Simulation summary

| Formula | Symmetry | Theory | Mean atomic volume [Å3/atom] | experiment |
|---|---|---|---|---|
| Ta4CN3 | P-6m2 | PET-MAD-S 1.6 (machine-learned potential) | 11.0 | - |
| Cs2TeCl4Br2 | #139 | PET-OMAD-S (machine-learned potential) | 33.0 | - |
| CsK2I3 (cesium potassium iodide) | #139 | DFT (PBEsol) | 47.9 | - |
| Hg2Be3Se3Te2 | #8 | rSCAN | 23.7 | - |
| Zn8Se4Te3S | #160 | SevenNet-0+D3(BJ) (machine-learned potential) | 24.3 | - |
| Y4CNS2 | #10 | r2SCAN+D3(BJ) | 18.1 | - |
| Ca2V2O7 (calcium pyrovanadate) | #12 | r2SCAN+D3(BJ) | 14.5 | - |
| SnGe2SiSe7S | P1 | HSE06 hybrid DFT | 28.9 | - |
| Ni4Cu2Ag2InSn3 | #44 | DFT (PBEsol) | 17.0 | - |
| AgCu2 | P-3m1 | EAM (force field) | 13.8 | - |
| Ta2NbWCo2 | Fmm2 | HSE06 hybrid DFT | 14.9 | - |
| intermetallic AgPd4Sn | #216 | DFT (PBEsol) | 16.7 | - |
| SrCa3Zr4O12 (strontium calcium zirconium oxide) | #6 | rigid-ion Morse (force field) | 13.2 | - |
| Mg2CdSe2Te | #36 | DFT (PBEsol) | 28.8 | - |
| Cu2ZnSnS4 | I-42m | MACE-MPA-0 (machine-learned potential) | 20.4 | Cu2ZnSnS4 (I-4): volume 20.02 Å³/atom (293 K, diffraction) |
| Al3InGa6P10 | P1 | r2SCAN meta-GGA | 20.8 | - |